DFT results

Q: What does WC give for KZnBi [P4/nmm]?
A: The mean atomic volume is 30 Å³ per atom.

Task: estimate the HSE06 hybrid DFT result for Hg₂Zn₂SeTe₃ [P3m1].
Answer: theoretical band-gap energy 0.3 eV

Task: estimate the DFT (PBEsol) result for Sc₄WMn₅ [P4/mmm].
Answer: lowest zone-center optical phonon frequency (negative if imaginary) 55.93 cm⁻¹

Task: estimate the mBJ result for CSe₂ (carbon diselenide) [Pnma].
Answer: conduction-band effective mass 1.43 m₀

Task: estimate the PET-OMat-S (machine-learned potential) result for Ru₅Al₃ [Cmmm] (remark: not the ground state).
Answer: mean atomic volume 14 Å³ per atom

Q: What does DFT (PBEsol) give for HfAg₃ [P4/nmm]?
A: The DOS within ~0.2 eV of E_F is 0.444 states/eV per atom.

Task: estimate the WC result for a sheet of PbI2 (-0.5% biaxial strain in its plane).
Answer: hole conductivity effective mass (directional harmonic mean) 1.104 m₀, elastic strain energy 0.184 meV per atom and average in-plane stress σ_2D (+ tensile, − compressive) -0.095 N/m

Task: estimate the r2SCAN+rVV10 result for CoIr₃ [Pm-3m] (-2.4% biaxial strain in the (001) plane).
Answer: DOS within ~0.2 eV of E_F 1.324 states/eV per atom, Fermi-surface average of v_F 4.216 10⁵ m/s, elastic strain energy 31.81 meV per atom and direction-averaged in-plane stress σ_ip (positive for tension) -16.58 GPa

Q: What does r2SCAN meta-GGA give for Y2ZrCu6 [P6/mmm]?
A: The theoretical band-gap energy is 0.0 eV.

Q: What does HSE06 hybrid DFT give for HfFe₂Pd₉ [P4/mmm] (+2% biaxial strain in the (110) plane, other dimensions held)?
A: The theoretical band-gap energy is 0.0 eV.

Task: estimate the DFT (PBEsol) result for Ag₂ZnGa₂S₅ [Cm] (-1.5% biaxial strain in the (001) plane).
Answer: mean atomic volume 20 Å³ per atom

In the lab, unstrained Li2BaSiO4 (P63cm) shows a volume of 12.55 Å³/atom (298 K, diffraction).
Q: What does DFT (PBEsol) give for Li2BaSiO4 [I-42m] (-1% biaxial strain in the (100) plane)?
A: The mean atomic volume is 12 Å³ per atom.

Q: What does DFT (PBEsol) give for LuTiTaO₆ [P-31c]?
A: The mean atomic volume is 12 Å³ per atom.

Q: What does r2SCAN meta-GGA give for Ca4SbBr5 [C2/m]?
A: The hole conductivity effective mass (directional harmonic mean) is 0.578 m₀.

Q: What does SevenNet-0 (machine-learned potential) give for Pb₄Zn₂Se₃Te₃ [C2/m]?
A: The mean atomic volume is 30 Å³ per atom.

Task: estimate the HSE06 hybrid DFT result for MgPbZnSe₃ [P6₃mc] (at 6 GPa).
Answer: conduction-band effective mass 0.53 m₀

Q: What does DFT (PBEsol) give for URu₄B [P6/mmm]?
A: The density ρ is 12.56 g/cm³, the mean distance to the closest neighbouring atom is 2.377 angstrom, the lattice parameter a is 5.193 angstrom, the unit cell dimension c is 7.396 angstrom and the d_avg (Ru site to first-shell neighbours) is 2.387 angstrom.

Task: estimate the HSEsol result for Ti₅Co₂ [C2/c] (at 10 GPa).
Answer: theoretical band-gap energy 0.0 eV

Q: What does DFT-LDA give for VFe₂Al [Fm-3m]?
A: The lowest zone-center optical phonon frequency (negative if imaginary) is 242.5 cm⁻¹.

Q: What does DFT (PBEsol) give for Mg₂ZnP₂ [Ibam]?
A: The E_f is -0.5 eV per atom.

Q: What does r2SCAN meta-GGA give for Hf₆VSb₂ [P-62m]?
A: The DOS within ~0.2 eV of E_F is 0.740 states/eV per atom.

Task: estimate the r2SCAN meta-GGA result for Fe8Li3ZnGe4 [I4/mmm] (remark: doubtful: it relaxed to a cell whose proportions differ from the given one's by over 8%).
Answer: lowest zone-center optical phonon frequency (negative if imaginary) 29.10 cm⁻¹

Q: What does LC-ωPBE give for Sb8SeS5Te6 [Pm]?
A: The theoretical band-gap energy is 3.8 eV.

In the lab, Gd3SbO3 (C2/m) at ambient pressure shows a volume of 19.30 Å³/atom (293 K, diffraction).
Task: estimate the CHGNet 0.3.0 (machine-learned potential) result for Gd₃SbO₃ [C2/m] (at 20 GPa) (remark: not the ground state).
Answer: mean atomic volume 16 Å³ per atom